Computed values

formula  symmetry  functional  formation energy [eV/atom]  lab value
K2ZnP2O7  C2  r²SCAN  -2.30  -
orthorhombic Mg₃PN  Pnma  r²SCAN+rVV10  -0.92  -
Na2SiO2(OH)2  C2  r²SCAN  -2.01  -
Y2Zr4Mo9Re3  P-3m1  GGA-PBE  -0.13  -
MnP-type IrSi  Pnma  r²SCAN  -0.73  formation enthalpy = -129 kJ/mol
tetragonal PbSbO₂I  I4mm  rev-vdW-DF2  -1.14  -
monoclinic CdBi₂S₄  C2/m  r²SCAN+rVV10  -0.53  -
antiperovskite PbSc₃B  -  r²SCAN+rVV10  -0.64  -
rhombohedral AcSBr  R3̄m  r²SCAN  -2.48  -
tetragonal ordered Sr₀.₂₅Ca₀.₇₅O  I4/mmm  r²SCAN  -3.12  -
monoclinic TaSbO₅  Cc  r²SCAN  -2.27  -
trigonal Ga₄Pt₃Li₂Cs₂  P3̄m1  GGA-PBE  -0.51  -